[LDA (VWN)] Au3In (Pmmn), (100) surface, 7.1 Å film (remark: doubtful: it includes the strain energy of another functional's geometry): γ_surf = 1.03 J m-2
[PBEsol] CuCrO2 (C2/m): maximum site-projected spin moment = 2.261 Bohr magnetons [measured: CuCrO2 (R-3m): ordered moment 2.8 μB (single crystal, for Cr, 5 K, neutron diffraction)]
[PBEsol] Bi2CaO6 (#31): hole effective mass m_h* harmonically averaged over directions = 3.332 m_0
[HSE06@PBE] cubic SnCaO3, point defect Sr_{Ca}, 1-in-8 replacement: theoretical largest spacing between adjacent energy levels near the Fermi level = 3.041 eV, theoretical energy of the lowest unoccupied state relative to the highest occupied state = 3.041 eV [measured: undoped SnCaO3 (orthorhombic perovskite, Pnma): band gap 4.4 eV]
[PBE] AlNbTiC (#187): min. optical phonon freq. at Γ (imag. as negative) = 87.99 cm⁻¹
[PBE0@PBE] InP, (110) facet, film thickness 10.4 Å: ionisation energy = 5.92 eV [measured: ionisation energy 5.85 eV ((110) face, photoemission)]
[SevenNet-l3i5+D3(BJ) (machine-learned potential)] AlInCdO4 (#160), (11-20) facet, film thickness 8.4 Å: γ_surf = 1.09 J m-2
[r2SCAN] BiLi (#123): bulk modulus B = 38 GPa